Simulation summary

Formula  Symmetry  System  Functional  Result  experimental value
HfRh3Ge2  P63/mmc  (10-10) surface, 11.0 Å film  DFT-PBEsol  density of electronic states g(E) within roughly 0.2 eV on either side of the Fermi level 0.399 states/eV per atom  -
Ca2CrSbO6  #14  -  DFT-HSE06  magnetization M 0.30 μB per atom  saturation moment per atom = 0.236 μB (powder, 5 K, magnetometry)
Ta7Mo  I4/mmm  (100) surface, 4.6 Å film  DFT-HSE06  vacuum work function 4.66 eV  -
enargite-type Cu3SbS4  -  Sn incorporated on the Cu sublattice (Sn_{Cu}) (site 2 of 2), sublattice concentration 1/12  SOGGA  density of electronic states g(E) within roughly 0.4 eV on either side of the Fermi level 0.414 states/eV per atom  -
Pd4Au4Bi  -  slab cut parallel to the (100) plane, ≈9-Å-thick layer with the outermost Au substituted by Cu, indices in the ordered crystal's lattice basis  DFT-PBEsol  density of electronic states g(E) within roughly 0.2 eV on either side of the Fermi level 0.530 states/eV per atom  -
U2Pt2Sn  #127  -  DFT-HSE06  density of electronic states g(E) within roughly 0.4 eV on either side of the Fermi level 0.459 states/eV per atom; spin polarisation of the electronic states near the Fermi level 8.19 %; largest on-site spin moment 2.005 μB  -
Ge2BiSb3Te8  Cm  Hg substituting for Sb (site 2 of 3), 1 in 9  rVV10  theoretical energy separation between the highest filled and lowest empty states 0.000 eV  -
Pt3CuAl2  #123  Zn incorporated on the Cu sublattice (Zn_{Cu}), sublattice concentration 1/4  DFT-HSE06  substitution energy -0.67 eV  -
Fe2CoNi3  #65  (100)-oriented surface, film thickness 6.9 Å  r2SCAN+rVV10  magnetization M 1.68 μB per atom  -
Ag5Cu4  #157  -  DFT-r2SCAN  density of electronic states g(E) within roughly 0.4 eV on either side of the Fermi level 0.285 states/eV per atom  -
Ru5RhPt2  #156  (11-20)-oriented surface, film thickness 4.1 Å  r2SCAN+SOC  vacuum work function 4.72 eV  -
In3Al2N2P3  #44  (100)-oriented surface, film thickness 5.6 Å  DFT-r2SCAN  ionisation energy 5.12 eV  -
SrPtAl2  R-3m  -  DFT-r2SCAN  lattice parameter a 4.324 Å; unit-cell edge length c 17.07 Å; crystal density 6.069 g/cm³; mean nearest-neighbour (NN) spacing 2.746 Å; smallest interatomic separation 2.546 Å  -
Rb4GaI5  #79  (100)-oriented surface, film thickness 22.5 Å  DFT-r2SCAN  ionisation energy 5.19 eV  -
Sc4GeTe4  #12  -  DFT-r2SCAN  smallest interatomic separation 2.762 Å  -
ordered In0.6Al0.4Sb  #119  (100)-oriented surface, film thickness 4.5 Å  DFT-r2SCAN  surface energy 0.43 J/m²  -
In2SeS  P3m1  Br substituting for Se (site 2 of 3), 1 in 9  r2SCAN+rVV10  substitution energy 0.91 eV  -
Rh4Ni  I4/mmm  neutral Rh vacancy (next to 4 Ni and 8 Rh), 25-atom cell  DFT-r2SCAN  avg. 1NN radial relaxation around the defect (+ outward, − inward) -0.027 Å; maximum host-atom displacement 0.047 Å  -
WCrB  #71  (100)-oriented surface, film thickness 7.6 Å  DFT-r2SCAN  mean nearest-neighbour (NN) spacing 2.088 Å; height difference between the highest and lowest nuclei in the film 6.063 Å; smallest interatomic separation 1.740 Å  -
YNiIn  #189  (10-10)-oriented surface, film thickness 6.4 Å  r2SCAN+rVV10  vacuum work function 3.07 eV  -
PtCoO2  #166  Pb incorporated on the Co sublattice (Pb_{Co}), sublattice concentration 1/7  BEEF-vdW  density of electronic states g(E) within roughly 0.4 eV on either side of the Fermi level 0.363 states/eV per atom  -
Ta5Rh4Pt  #123  (101)-oriented surface, film thickness 5.6 Å  DFT-r2SCAN  density of electronic states g(E) within roughly 0.2 eV on either side of the Fermi level 1.023 states/eV per atom  -
NbC  #194  -  HISS  density of electronic states g(E) within roughly 0.4 eV on either side of the Fermi level 0.307 states/eV per atom  -
La4AlSn3  #25  -  DFT-PBEsol  density of electronic states g(E) within roughly 0.4 eV on either side of the Fermi level 0.885 states/eV per atom  -